With r2SCAN, we obtain for LaTaO4 (C2/c, monoclinic) a volume of 13.8 Å^3/atom. Experimentally, LaTaO4 (Cmc21) has a volume of 13.70 Å³/atom (diffraction). With LDA, we obtain for a Ti dopant on a vanadium site (Ti_V) in K2MnV2O7 (P-421m, tetragonal) (1 out of 4) a calculated largest spacing between adjacent energy levels near the Fermi level of 0.476 eV and a calculated electronic gap between occupied and empty levels of 0.030 eV. Calculations on the (001) facet of Cd (I4/mmm, tetragonal) (13.1 Å thick film) with r2SCAN yield a surface energy of 0.91 J/m². When Cd (phase not stated) is measured, the mean surface energy is 0.675 J/m² (563 to 573 K). Calculations on Al (I4/mmm, tetragonal) with LDA yield a density of electronic states g(E) within roughly 0.4 eV on either side of the Fermi level of 0.379 states/eV per atom. With PBEsol, we obtain for the (001) facet of B20 PtAl (P213, cubic) (7.3 Å thick film) a surface energy of 1.63 J/m². With PBEsol, we obtain for half-Heusler HfNiSi a volume of 15.7 Å^3/atom. With MACE-MPA-0 (machine-learned potential), we obtain for a neutral Fe vacancy (V_Fe) in C15 ZrFe2 (Zr-rich case, periodic cell with 24 atoms) an energy of formation of 2.11 eV. With PBEsol, we obtain for Li3Sb (Immm, orthorhombic) a highest Gamma-point phonon wavenumber of the calculated cell of 402.6 cm^-1. With MS2, we obtain for the (10-10) facet of NiAs-type MgTe (P63/mmc, hexagonal) (18.3 Å thick film) an ionization energy of 5.89 eV. Calculations on the (001) facet of B11 TiCu (17.5 Å thick film) with PBEsol yield a work function of 4.25 eV. With PW91, we obtain for the (110) facet of W (Im-3m, cubic) (11.2 Å thick film) (remark: doubtful: it includes the strain energy of another functional's geometry) a surface energy of 3.18 J/m². Experiment gives W (Im-3m) a mean surface energy of 2.9 J/m² (crystal-vapor). Calculations on Al5P4As (I-4, tetragonal) with revTPSS yield a calculated band gap Eg of 1.58 eV. With HSE06@PBE, we obtain for Na2HgO2 (I4/mmm, tetragonal) a calculated band gap Eg of 3.22 eV. Calculations on a two-dimensional crystal of CuInP2Se6 (P-31c, trigonal) (2-layer slab) with PBE+D3(BJ) yield an energy of cleavage of 0.29 J/m². Calculations on YSc2In3N6 (C2/m, monoclinic) with r2SCAN yield a separation of the closest pair of atoms of 2.224 Å. Calculations on an As dopant on a Sn site (As_Sn) (next to 4 Sn) in SiSn (R3m, rhombohedral) (1 out of 16) with LDA (remark: doubtful: it includes the strain energy of another functional's geometry) yield a substitution energy of -0.10 eV.